Computed values

CaAs2O6 (space group P63/mcm) | r2SCAN meta-GGA | energy of formation: -1.93 eV/atom
half-Heusler zirconium nickel stannide (space group F-43m, cubic) | HSE06 hybrid DFT | calculated least direct gap: 1.23 eV; vs expt.: smallest direct gap 1.0 eV (half-Heusler, single crystal, optical reflectivity with Kramers-Kronig analysis)
Fe4 Mn1 Y1 (space group F-43m, cubic) | r2SCAN meta-GGA | volume: 15.0 Å³/atom
Bi4 Cu3 La3(100) surface (space group I-43d, cubic) | r2SCAN meta-GGA (remark: may be polar) | surface energy: 0.96 J/m2
B1 Be1 Ti1(10-13) surface (space group P6_3/mmc, hexagonal) | r2SCAN meta-GGA | surface energy: 2.91 J/m2
Cu6 Hf1 I1 Ta1 Te7 (space group Cm, monoclinic) | Boltzmann equation in r2SCAN+rVV10 | share of the lattice thermal conductivity that is tunnelling between modes at 300 K by the Boltzmann equation in r2SCAN: 4.74 % | ratio of the best direction's lattice thermal conductivity to the worst's at 300 K by the Boltzmann equation in r2SCAN: 1.21 | lattice thermal conductivity in its worst direction at 300 K by the Boltzmann equation in r2SCAN: 1.69 W/(m K) | mean width of the phonons, as a share of their frequency, at 300 K by the Boltzmann equation in r2SCAN: 2.70 % | mean lattice thermal conductivity at 300 K by the Boltzmann equation in r2SCAN: 1.82 W/(m K)
Cs1 P2 Se6 Y1(0001) surface (space group P312, trigonal) | r2SCAN+rVV10 | ionization energy: 4.23 eV
Ba4 N12 P6 S1 (space group I-43m, cubic), wavelength: 248, thickness: 2000, diameter: 50, bias: 3, gap: HSE06, bands: semilocal | HSE06, with r2SCAN's spin-orbit correction | calculated band gap in the photodiode: 4.76 eV